DFT results

Q: What does HSE06 give for Mo₂TaSi₃ (space group Amm2, no. 38)?
A: The mean atomic volume is 14.5 Å3/atom.

Task: estimate the HSE06 result for Ba₄Hf₃PbO₁₂ (space group P4/mmm, no. 123).
Answer: calculated Eg 2.09 eV

Task: estimate the PET-OMat-S+D3(BJ) (machine-learned potential) result for HfZrTiS₆ (space group P3m1, no. 156) (+0.75% axial strain in the [112̄0] direction).
Answer: strain energy per atom 0.416 meV per atom and axial stress under uniaxial loading (tensile positive) 0.935 GPa

Task: estimate the r2SCAN result for Ca₂Cd₃Se₄Te (space group Cm, no. 8) (+1.5% axial strain in the [100] direction).
Answer: lowest q = 0 optical phonon frequency ν_opt (minus sign if imaginary) 32.24 1/cm

Task: estimate the rVV10 result for MgSnO₃ (space group P2₁/m, no. 11) ((001) biaxial strain, ε = -1.5%).
Answer: mean atomic volume 13.9 Å3/atom

Task: estimate the HSE06 result for CaHfSb (space group P4/nmm, no. 129).
Answer: electronic density of states near the Fermi level (within about 0.2 eV) 0.253 states/eV per atom, shear modulus (VRH average) 41.62 GPa, E_Hill 103.3 GPa, elastic tensor component C11 118.5 GPa, elastic tensor component C12 63.72 GPa and elastic tensor component C13 30.22 GPa

Q: What does PET-MAD-S 1.6 (machine-learned potential) give for MgCd₄ZnSe₆ (space group P3m1, no. 156)?
A: The formation enthalpy is -0.89 eV per atom.

Q: What does PET-OMAD-S (machine-learned potential) give for α-Sn (external pressure of 1 GPa)?
A: The mean atomic volume is 34.0 Å3/atom.
As measured, Sn (Fd-3m) at ambient pressure has a volume of 34.19 Å³/atom (diffraction).